Dy2AuAl6Si4 (R-3m): theory against experiment

Volume
- calculated, r²SCAN: 19.47 Å³/atom
- calculated, PBE: 19.76 Å³/atom
- experiment: 19.61 Å³/atom (293 K, diffraction)